DFT results

Compound & Space group & experiment & Theory & Volume [Å³ per atom] \\
\hline
tetragonal ZnCu$_{2}$SrO$_{4}$ & No. 123 & - & DFT-HSE06 & 13.6 \\
V4Os2BeSi & P1 & - & DFT-r2SCAN & 12.5 \\
monoclinic MnB$_{4}$ & No. 14 & MnB4 (C2/m): volume = 7.33 Å³/atom (diffraction) & DFT-PBE & 7.2 \\
monoclinic Sc$_{5}$Lu$_{6}$TlO$_{18}$ & No. 7 & - & DFT-HSE06 & 12.3 \\
monoclinic CoBa$_{2}$O$_{4}$ & No. 14 & volume = 16.64 Å³/atom (293 K, diffraction) & PBE0 & 17.0 \\
GdFe4Ni2Ga6 & Immm & - & DFT-r2SCAN & 14.2 \\
cubic Pt$_{3}$Rh$_{2}$Fe$_{11}$ & No. 221 & - & DFT-r2SCAN & 13.1 \\
LaIrI & P63/mmc & - & r2SCAN+rVV10 & 31.8 \\
tetragonal Ni$_{2}$Cs$_{3}$Cl$_{7}$ & No. 139 & - & DFT-PBE & 28.0 \\
rhombohedral Cr$_{3}$Mg$_{2}$LuS$_{8}$ & No. 166 & - & DFT-r2SCAN & 19.9 \\
orthorhombic Ga$_{4}$ZnCoLu & No. 25 & - & DFT-r2SCAN & 16.3 \\
orthorhombic CoTaP & No. 62 & - & DFT-PBE & 12.7 \\
triclinic PdFeF$_{6}$ & No. 2 & - & r2SCAN+U & 12.6 \\
tetragonal CdAg & No. 140 & CdAg (Pm-3m): volume = 18.46 Å³/atom (diffraction) & DFT-r2SCAN & 19.3 \\
L21 GaMnRu$_{2}$ & - & - & DFT-r2SCAN & 13.2 \\
Zr3Pt2Ga & Fd-3m & - & DFT-r2SCAN & 18.8 \\
orthorhombic AuKSe$_{2}$ & No. 71 & AuKSe2 (P4/mbm): volume = 27.16 Å³/atom (diffraction) & DFT-r2SCAN & 28.0 \\
Li5Cu2O4(O2)4 & P2/m & - & DFT-PBE & 10.5 \\
cubic Ga$_{8}$Rh$_{7}$Ru & No. 221 & - & DFT-r2SCAN & 13.5 \\
hexagonal H$_{3}$OVBr$_{3}$ & No. 173 & - & r2SCAN+U & 19.1 \\
monoclinic TaN$_{2}$ & No. 14 & - & DFT-r2SCAN & 10.1 \\
Hg2Pd3NbSe6 & P-3m1 & - & DFT-r2SCAN & 22.1 \\
triclinic ICl$_{3}$ & No. 2 & volume = 29.24 Å³/atom (123 K, diffraction) & r2SCAN+D4 & 30.5 \\
monoclinic ScKBr$_{4}$ & No. 15 & - & DFT-r2SCAN & 34.7 \\
tetragonal Cs$_{5}$I$_{4}$Br & No. 87 & - & DFT-HSE06 & 57.9 \\
orthorhombic Sc$_{4}$N$_{2}$S$_{3}$ & No. 52 & - & DFT-r2SCAN & 17.2 \\
CsMnInF6 & F-43m & - & r2SCAN+U & 17.1 \\
tetragonal AlZnRh$_{2}$ & No. 123 & - & DFT-r2SCAN & 13.2 \\
tetragonal Fe$_{2}$PbSrO$_{5}$ & No. 123 & - & DFT-r2SCAN & 13.2 \\
hexagonal CoLaC & No. 194 & - & DFT-r2SCAN & 21.0 \\
cubic IrTi$_{6}$Sb & No. 200 & - & DFT-PBE & 16.7 \\
orthorhombic PtRhCe & No. 74 & - & DFT-r2SCAN & 18.7 \\